Simulation summary

InTeS2 (R-3m, no. 166), (10-10)-oriented surface, 4.4-Å-thick slab; optB86b-vdW (remark: doubtful: it includes the strain energy of another functional's geometry); surface energy γ 0.54 J/m²
FeSc3Si3 (C2/m, no. 12), Co_Fe defect, 1 in every 6 substituted; AM05 (remark: doubtful: it includes the strain energy of another functional's geometry); substitution energy E_sub -0.35 eV
Si4GeSn3 (Pmm2), Co substituting for Si (site 3 of 3), 1 in 16; optPBE-vdW (remark: doubtful: it includes the strain energy of another functional's geometry); substitution energy E_sub 0.54 eV
Sn2La2O7 pyrochlore, Cr_Sn defect, 1 in every 8 substituted; GGA-PBEsol; total spin magnetic moment of the cell 2 μ_B; max. atomic spin moment m_s 1.790 μ_B
TiAg3NaTe4 (P-43m, no. 215), Mg_Ag defect, 1 in every 12 substituted; r²SCAN; substitution energy E_sub -0.89 eV
Al8Au4CaSi (P4mm, no. 99), neutral V_Au defect (site 3 of 4), 28-atom cell, μ_i = μ_i(pure element); r2SCAN-L (remark: doubtful: it includes the strain energy of another functional's geometry); defect formation enthalpy ΔH_f 2.62 eV
Pt2CuAl (I4/mmm), Sn substituting for Al, 1 in 8; r²SCAN (remark: doubtful); substitution energy E_sub 1.74 eV
AuPd5V2 (I4/mmm, no. 139); HSEsol (remark: not the ground state; doubtful: it includes the strain energy of another functional's geometry); mixing enthalpy with respect to Pm-3m VPd3 and Pm-3m VAu3 -52.91 meV/atom
Ge5Si (C2/m, no. 12), (1 0 0)-oriented surface, 11.9 Å thick hydrogen-passivated film; r²SCAN; calculated energy gap 1.15 eV
In5As3Sb2 (C2/m, no. 12), neutral As_In defect (site 1 of 3), 30-atom cell, μ_i = μ_i(pure element); r²SCAN; defect formation enthalpy ΔH_f 0.60 eV
BaSr3Zn2 (P4mm), (110) surface, 8.3 Å film; r²SCAN; electron work function 2.66 eV
WSrO4 (C2/c, no. 15), Sc_Sr defect, 1 in every 4 substituted; r²SCAN; total spin magnetic moment of the cell 1 μ_B
MgZrSb, (001) film, about 7 Å thick (on the ordered crystal's own axes), with Y for the outermost Mg; GGA-PBEsol; electron work function 2.70 eV
WCa3O6 (R-3, no. 148); PET-MAD-S 1.6 (machine-learned potential); volume 13.9 A^3/atom [observed: WCa3O6 (P21/c): volume = 12.91 Å³/atom (diffraction)]
La2AsTe (P4/mmm, no. 123), neutral Te_i defect, cell size N_atoms = 32; r²SCAN; near-Fermi-level density of states (DOS, window half-width ≈ 0.4 eV) 0.391 states/eV per atom
MgHgZn4Te6 (P3m1); LC-ωPBE; calculated largest E_g near the Fermi energy 6.016 eV; calculated highest occupied to lowest unoccupied eigenvalue gap 6.016 eV
Ga2NbV2 (P4/mbm, no. 127); HSE; near-Fermi-level density of states (DOS, window half-width ≈ 0.4 eV) 0.395 states/eV per atom
low-temperature orthorhombic CuLa2O4, Nb_Cu defect, 1 in every 4 substituted; r²SCAN; near-Fermi-level density of states (DOS, window half-width ≈ 0.4 eV) 0.013 states/eV per atom
SnNb14Ta (P4/mmm, no. 123); r²SCAN; cell parameter a 6.630 angstrom; lattice parameter c 6.644 angstrom
SiC3O8 (C2, no. 5); HSE; calculated energy gap 9.12 eV
Ba6S5Te (C2/m, no. 12), neutral V_Ba defect (site 2 of 2), 36-atom cell, μ_i = μ_i(pure element); HSE (remark: doubtful: it includes the strain energy of another functional's geometry); defect formation enthalpy ΔH_f 7.49 eV
Bi3Sc5O4S8 (Imm2, no. 44); TM; calculated energy gap 0.00 eV
InNb3 (P4/mmm, no. 123), (1 1 0)-oriented surface, 12.0-Å-thick slab; GGA-PBEsol; electron work function 4.71 eV
CdAs2 (P41212), (001) surface, 15.5 Å film; r2SCAN+D3(BJ)-ATM+SOC (remark: doubtful: it includes the strain energy of another functional's geometry); surface energy γ 0.45 J/m²
Ta4CN (C2/m, no. 12), neutral V_Ta defect (next to 2 C and 1 N), 36-atom cell, μ_i = μ_i(pure element); r2SCAN+SOC (remark: doubtful: it includes the strain energy of another functional's geometry); defect formation enthalpy ΔH_f 3.60 eV
Mg2Pb10Te3Se6S3 (I4/mmm, no. 139); PET-OMat-S (machine-learned potential); maximum zone-centre vibrational frequency of the computational cell 270.3 cm⁻¹
YScO3 (Pnma), Fe substituting for Sc, 12.5% Fe; SCAN+rVV10 (remark: doubtful: the run may have ended in a false, metastable or unconverged electronic or spin state); total spin magnetic moment of the cell 1.003 μ_B; max. atomic spin moment m_s 0.968 μ_B
MoTi2SeTe5 (Cm, no. 8); optPBE-vdW; near-Fermi-level density of states (DOS, window half-width ≈ 0.4 eV) 0.798 states/eV per atom
Al2CuAg2 (Imm2, no. 44); DFT-LDA; near-Fermi-level density of states (DOS, window half-width ≈ 0.2 eV) 0.296 states/eV per atom
AuAgS2 (C2/m, no. 12), neutral V_Au defect, 36-atom cell, μ_i = μ_i(pure element); GGA-PBEsol (remark: doubtful: it relaxed to a cell whose proportions differ from the given one's by over 8%); defect formation enthalpy ΔH_f 1.50 eV
Al2Ga3In3Sb8 (Cm, no. 8); HSE; calculated largest E_g near the Fermi energy 0.414 eV; calculated highest occupied to lowest unoccupied eigenvalue gap 0.414 eV
AlCo8 (I4/mmm, no. 139); GGA-PBEsol; magnetization M 1.27 μB/atom